{"compound": "BaMg2P2", "space_group": "P-3m1", "method": "PBEsol", "theoretical density [g/cm3]": 3.345, "average nearest-neighbor distance ⟨dNN⟩ [Å]": 2.749, "lattice parameter a [Å]": 4.348, "cell parameter along the c axis [Å]": 7.518, "average Mg-site bond length (4 nearest neighbors) [Å]": 2.625, "observed": "a = 4.367 Å (powder, Guinier X-ray diffraction)"}